Simulation summary

ordered SnS₁.₅Se₀.₅ (space group Cm), Cm ordering, 38% unlike pairs / PBE+D3(BJ) / calculated band gap 0.81 eV
MoSSe (space group P-6m2), +0.75% biaxial strain in the (0001) plane / SCAN / calculated band gap 0.57 eV [measured: MoSSe (P3m1): optical gap 1.78 eV (film, 1 layer, 0 K, photoluminescence of the neutral exciton)]
α-silicon nitride / r2SCAN meta-GGA / calculated band gap 5.24 eV [measured: optical gap 5.6 eV (powder, diffuse reflectance edge)]
sinoite (disilicon dinitride oxide), biaxially strained by +3% in the (001) plane, cell otherwise fixed / DFT (PBEsol) / calculated band gap 4.44 eV